When Pb4SnS3Se2 (I4mm) (+1% uniaxial strain along [100]) is calculated with r2SCAN (remark: doubtful: the gap is so narrow that the bands may be crossed or inverted), the calculated band gap is 0.13 eV.
We ran PBEsol on CoNiGeSi (Pmc21) and found that its density of states within about 0.2 eV of the Fermi level is 0.361 states/eV per atom.
When TaAsBr (R3m) (under 1 GPa pressure) is calculated with PBE, the density of states within about 0.2 eV of the Fermi level is 0.505 states/eV per atom.
When ScGa2In3N6 (C2/m) (+2% [001] uniaxial strain) is calculated with r2SCAN, the calculated band gap is 1.38 eV.
When VNbCN (P4/mmm) (biaxially strained by +2.4% in the (001) plane) is calculated with RPBE, the density of states within about 0.2 eV of the Fermi level is 0.620 states/eV per atom and the mean Fermi velocity is 5.025 10⁵ m/s.
We ran MACE-MPA-0 (machine-learned potential) on Fe2Ni (Cmme) and found that its shear modulus (Hill average) is 60.54 GPa, its Young's modulus (Hill average) is 164.5 GPa, its Poisson's ratio (Hill average) is 0.358, its longitudinal speed of sound in a polycrystal is 5.827 km/s, its transverse speed of sound in a polycrystal is 2.736 km/s and its elastic Debye temperature is 404.3 K. When Fe2Ni (alloy, Fm-3m) is measured, the Debye temperature is 372.7 K (from elastic constants, from ultrasonic elastic constants at 298 K).
When RuIr3O8 (C2/m) (under +4.5% shear between [001] and [100]) is calculated with LDA, the density of states within about 0.4 eV of the Fermi level is 0.453 states/eV per atom, the energy relative to the unstrained cell is 15.99 meV/atom and the shear stress is 11.11 GPa.
When Ag7MnAs4 (P-42m) (at 1 GPa) is calculated with SevenNet-l3i5 (machine-learned potential), the volume is 20.8 Å³ per atom.
When W4N3 (I4/mmm) is calculated with SevenNet-0 (machine-learned potential), the energy of formation is -0.12 eV per atom.
We ran PBE on In2Al3As5 (C2) (+2% biaxial strain in the (001) plane, other dimensions held) and found that its hole mass (harmonic mean over directions) is 0.104 m_e, its energy relative to the unstrained cell is 8.607 meV/atom and its mean in-plane stress, positive in tension is 2.573 GPa.
When RuCuAl4 (P4/mmm) (biaxially strained by +0.75% in the (110) plane) is calculated with PET-OMAD-S (machine-learned potential), the energy relative to the unstrained cell is 1.211 meV/atom and the mean in-plane stress, positive in tension is 1.498 GPa.
We ran MS2 on a nanosheet of In6Se5S (biaxially strained in plane by +1%) and found that its electron affinity is 4.39 eV.